Fe2CoNi [P4/mmm]
functional: PBE
lattice constant a: 2.908 Å
lattice constant c: 5.440 Å
density: 8.279 g/cm³
mean distance to the nearest neighbour: 2.463 Å
shortest distance from Co to its first shell of neighbours: 2.462 Å
longest distance from Co to its first shell of neighbours: 2.908 Å

nickel monosilicide [Pmmn], uniaxially strained by -2.4% along [010]
functional: PBEsol
lattice constant a: 3.041 Å
lattice constant b: 3.175 Å
lattice constant c: 4.684 Å
density: 6.373 g/cm³
mean distance to the nearest neighbour: 2.340 Å
shortest distance from Ni to its first shell of neighbours: 2.340 Å
observed: NiSi (Pmmn): a = 3.027 Å (powder XRD, on the paper's own axes); unstrained NiSi (B31 (MnP type), Pnma): density = 5.86 g/cm³

ordered Hf0.6Zr0.4S2 [C2/m], uniaxially strained by +2% along [010]
functional: PBE+D3(BJ)
lattice constant a: 31.16 Å
lattice constant b: 3.686 Å
lattice constant c: 5.720 Å
density: 5.250 g/cm³
mean distance to the nearest neighbour: 2.538 Å
shortest distance from Zr to its first shell of neighbours: 2.553 Å

HfCoNiSi2 [Cccm]
functional: PBEsol
lattice constant a: 5.201 Å
lattice constant b: 9.628 Å
lattice constant c: 5.220 Å
density: 8.953 g/cm³
mean distance to the nearest neighbour: 2.346 Å

Ni2Ag3Cu2Ga [Pmmm], -2% biaxial strain parallel to (001)
functional: PBE
lattice constant a: 3.744 Å
lattice constant b: 3.968 Å
lattice constant c: 7.541 Å
density: 9.455 g/cm³
mean distance to the nearest neighbour: 2.630 Å
shortest distance from Cu to its first shell of neighbours: 2.642 Å

iron palladium [Pm-3m], pressure: 4.5 GPa
functional: PBEsol
remark: not the ground state
lattice constant a: 2.977 Å
density: 10.21 g/cm³
mean distance to the nearest neighbour: 2.578 Å
shortest distance from Fe to its first shell of neighbours: 2.578 Å
longest distance from Fe to its first shell of neighbours: 2.578 Å
change in volume: -2.269 %

δ-molybdenum mononitride [P63mc]
functional: PBEsol
lattice constant a: 5.678 Å
lattice constant c: 5.628 Å
density: 9.296 g/cm³
mean distance to the nearest neighbour: 2.133 Å
shortest distance from N to its first shell of neighbours: 2.120 Å
longest distance from N to its first shell of neighbours: 2.201 Å
observed: a = 5.725, c = 5.608 Å (hexagonal, superstructure cell with doubled axes); MoN (hexagonal): density = 9.18 g/cm³ (theoretical density)

ZrNiAl [P-62m], +1% biaxial strain parallel to (11-20)
functional: PBE
lattice constant a: 6.917 Å
lattice constant c: 3.564 Å
density: 6.027 g/cm³
mean distance to the nearest neighbour: 2.586 Å
shortest distance from Al to its first shell of neighbours: 2.454 Å
longest distance from Al to its first shell of neighbours: 3.053 Å
observed: unstrained ZrNiAl (P-62m): a = 6.915 Å (X-ray diffraction)

RhPt [R-3m]
functional: PBEsol
lattice constant a: 2.728 Å
lattice constant c: 13.28 Å
density: 17.35 g/cm³
mean distance to the nearest neighbour: 2.716 Å
shortest distance from Rh to its first shell of neighbours: 2.716 Å
longest distance from Rh to its first shell of neighbours: 2.728 Å

NaCl-type lanthanum monoantimonide
functional: PBE
lattice constant a: 6.546 Å
density: 6.173 g/cm³
mean distance to the nearest neighbour: 3.273 Å
shortest distance from Sb to its first shell of neighbours: 3.273 Å
longest distance from Sb to its first shell of neighbours: 3.273 Å
observed: a = 6.48 Å (NaCl type (B1))

HfSnS4 [Cmmm], +0.75% biaxial strain parallel to (001)
functional: PBEsol
lattice constant a: 8.515 Å
lattice constant b: 8.654 Å
lattice constant c: 3.696 Å
density: 5.188 g/cm³
mean distance to the nearest neighbour: 2.498 Å
shortest distance from S to its first shell of neighbours: 2.489 Å

Ba3TaTi2O9 [P4/mmm], -2% biaxial strain parallel to (001)
functional: r2SCAN
lattice constant a: 3.953 Å
lattice constant c: 12.36 Å
density: 7.160 g/cm³
mean distance to the nearest neighbour: 2.140 Å
shortest distance from Ta to its first shell of neighbours: 1.977 Å
longest distance from Ta to its first shell of neighbours: 2.008 Å